DFT results

Crystal  Space group  System  experiment  Theory  Remark  Result
Au2ZnGeSe4  I-42m  -  -  GGA-PBEsol  -  volume 24.2 Å³ per atom
orthorhombic SrSn4SeS4  Imm2, orthorhombic  -  -  DFT-LDA  -  theoretical band gap 0.25 eV
hexagonal TaSi  P-6m2, hexagonal  -  -  TM  -  formation energy -0.40 eV per atom
ZrNi6Al  P4/mmm  -1.5% biaxial strain in the (110) plane  -  r²SCAN  without LO-TO splitting  highest zone-center phonon 353 cm⁻¹
rhombohedral Si3C  R3m, rhombohedral  at 5 GPa  -  HSE  -  density of states within about 0.2 eV of the Fermi level 0.145 states/eV per atom
YScO2  R-3m  -  -  GGA-PBEsol  without LO-TO splitting  highest zone-center phonon 637 cm⁻¹
tetragonal ordered Hf0.5Zr0.5SnTe4  I-4m2, tetragonal  -  -  rev-vdW-DF2  -  volume 36.0 Å³ per atom
SrCd2N2  P-3m1  -  -  r²SCAN  -  formation energy -0.12 eV per atom
trigonal ordered Si0.5Ge0.5  P3m1, trigonal  +4.5% biaxial strain in the (0001) plane  Si0.5Ge0.5 (diamond-type random alloy, Fd-3m): highest zone-centre phonon = 490 cm⁻¹ (film, 300 K, Raman scattering)  rVV10+SOC  without LO-TO splitting  highest zone-center phonon 369 cm⁻¹
orthorhombic ordered Sn0.25Si0.75  Pmmn, orthorhombic  -0.75% biaxial strain in the (010) plane  -  B1WC  -  theoretical smallest direct gap 1.113 eV; energy relative to the unstrained cell 1.547 meV/atom; mean in-plane stress, positive in tension -1.311 GPa
monoclinic In2Ga4AsP3Sb2  C2, monoclinic  -  -  HSE  -  volume 25.2 Å³ per atom
tetragonal ordered Cs0.8K0.2F  I4, tetragonal  -  -  GGA-PBEsol  -  theoretical smallest direct gap 5.528 eV
monoclinic NbTeSe4  C2/c, monoclinic  -  -  r2SCAN+D3(BJ)  -  mean distance from Te to its 4 nearest neighbours 2.740 Å; mean distance from Nb to its 4 nearest neighbours 2.593 Å
tetragonal LaNi3Si  P4mm, tetragonal  -  -  revTPSS  -  density of states within about 0.2 eV of the Fermi level 0.797 states/eV per atom
BaAgZnGa2  I-4m2  -  -  HSE  -  volume 23.2 Å³ per atom
TiWCu  P4/nmm  -  -  r²SCAN  -  resistivity from phonons at 300 K (in the basal plane) 11.70 μΩ cm; resistivity from phonons at 300 K (along c) 23.39 μΩ cm; electron-phonon coupling constant λ 0.267; electrons' mean free path at 300 K 9.536 nm
orthorhombic SrCd2O3  Immm, orthorhombic  -  -  AFQMC  -  cohesive energy 3.795 eV/atom
rhombohedral Nb2W3Al  R-3m, rhombohedral  -  -  vdW-DF3-opt2  -  volume 16.8 Å³ per atom
tetragonal AuCu4  I4/mmm, tetragonal  -  -  HSE  -  density of states within about 0.2 eV of the Fermi level 0.248 states/eV per atom
BaSrZnAsSb  Pm  -  -  rev-vdW-DF2  doubtful: the gap is so narrow that the bands may be inverted  electron effective mass 0.51 electron masses
Pt2Mo-type MoNi2  -  -  -  GGA-PBEsol  -  formation energy -0.11 eV per atom
tetragonal IrCu  I4_1/amd, tetragonal  -  -  GGA-PBEsol  -  density of states within about 0.2 eV of the Fermi level 0.928 states/eV per atom; mean Fermi velocity 3.037 10⁵ m/s; shear modulus (Hill average) 94.28 GPa; Young's modulus (Hill average) 253.4 GPa; elastic constant C11 338.3 GPa; elastic constant C12 226.0 GPa
La4Ti3O12  R-3  +2.4% biaxial strain in the (11-20) plane  unstrained La4Ti3O12 (12R, R-3): a = 5.551, c = 26.178 Å  r²SCAN  -  lattice constant c 26.84 Å; density 6.129 g/cm³; mean distance to the nearest neighbour 2.022 Å; shortest distance from Ti to its first shell of neighbours 1.865 Å; longest distance from Ti to its first shell of neighbours 2.157 Å; strain normal to the (11-20) plane -1.641 %
rhombohedral CdAt2  R-3m, rhombohedral  at 1.5 GPa  -  HSE06+D3  without LO-TO splitting  highest zone-center phonon 127 cm⁻¹